Simulation summary

| formula | space group | theory | average volume per atom [A^3/atom] | lab value |
|---|---|---|---|---|
| KNaMn2O4 | P21/m | r²SCAN+U+rVV10 | 12 | - |
| OsN2 | Pnnm | GGA-PBE | 9 | - |
| trigonal NaMgAlF$_{6}$ | P$\bar{3}$1c | r²SCAN | 12 | - |
| monoclinic NbSCl$_{3}$ | C2/c | PBE+D3 | 24 | - |
| hexagonal Ba$_{3}$ZrSe$_{5}$ | P6$_{3}$/mcm | r²SCAN+rVV10 | 28 | - |
| orthorhombic iron(III) oxide-hydroxide | P2$_{1}$2$_{1}$2$_{1}$ | r²SCAN+U | 14 | FeO(OH) (Cmc21): volume 9.31 Å³/atom (diffraction) |
| Ba2CaWH6 | Fm-3m | r²SCAN | 14 | - |
| tetragonal GdNi$_{2}$B$_{2}$ | I4/mmm | r²SCAN | 12 | - |